First-principles data

DFT-LDA gives CdZn7S4Se4 (P3m1, #156) a volume per atom of 21 Å³ per atom.

GFN1-xTB (tight binding) gives Ga2N (R-3m, #166) a softest optical mode frequency at q = 0 (negative if unstable) of 38.29 cm^-1.

DFT-LDA predicts that Cu2SiS3 (Cmc21) (+2.25% biaxial strain in the (010) plane) has a calculated band gap of 1.0 eV. In the lab, unstrained Cu2SiS3 (Cc) shows a band gap of 2.56 eV (powder).

r²SCAN gives TiNbZn2 (P4/mmm, #123) (-2% axial strain in the [100] direction) a volume per atom of 15 Å³ per atom.

r²SCAN+D3(BJ) predicts that PtS2Cl6 (P-1) (at 8 GPa) (remark: without LO-TO splitting) has a highest phonon wavenumber at q = 0 (without LO–TO splitting) of 506 cm^-1.

PET-OMAD-S (machine-learned potential) gives ScAl3 (R-3m, #166) an elastic modulus C44 of 60.45 GPa, a Poisson's ratio (Hill) of 0.199, a polycrystalline longitudinal elastic wave velocity vl of 7.312 km s⁻¹, a vt (polycrystal) of 4.484 km s⁻¹ and a Debye temperature from elastic constants of 574.6 K. Experiment gives ScAl3 (Pm-3m) a Poisson's ratio of 0.201.

HSE predicts that C40 TaSi2 (P6222, #180) (10 GPa) has a near-Fermi-level density of states (DOS, window half-width ≈ 0.2 eV) of 0.253 states/eV per atom.

PET-MAD-S 1.6 (machine-learned potential) predicts that PbGe2Br6 (C2/m) (remark: without LO-TO splitting) has a highest phonon wavenumber at q = 0 (without LO–TO splitting) of 227 cm^-1.

r²SCAN+SOC predicts that MnGa4 (Pnnm) (remark: not the ground state) has a magnetic moment per atom of 0.7 μB per atom.

r²SCAN predicts that MgTaN2 (I41/amd, #141) has a volume per atom of 10 Å³ per atom.

N12-SX gives Hf2TiSe3Te3 (P3m1, #156) (1.5 GPa) a near-Fermi-level density of states (DOS, window half-width ≈ 0.2 eV) of 0.165 states/eV per atom.

PET-MAD-S 1.6 (machine-learned potential) gives AgPtSb (F-43m) a polycrystalline longitudinal elastic wave velocity vl of 3.588 km s⁻¹, a vt (polycrystal) of 1.011 km s⁻¹ and a Debye temperature from elastic constants of 124.4 K.

GGA-PBEsol predicts that MgCd3S2Se2 (R3m, #160) (+2% equibiaxial strain in (0001), other strain components zero) has an elastic strain energy of 8.452 meV/atom and a ⟨σ∥⟩ (tension positive) of 3.165 GPa.

PET-OMat-S (machine-learned potential) predicts that K2YBiSe4 (P2/m, #10) has a Debye temperature from elastic constants of 223.0 K.

rMS-RPBEl predicts that InGa2PSb2 (P3m1, #156) has a near-Fermi-level density of states (DOS, window half-width ≈ 0.2 eV) of 0.079 states/eV per atom.

r²SCAN gives ZrNbCSi (P-3m1, #164) a formation energy from the elements of -0.7 eV per atom.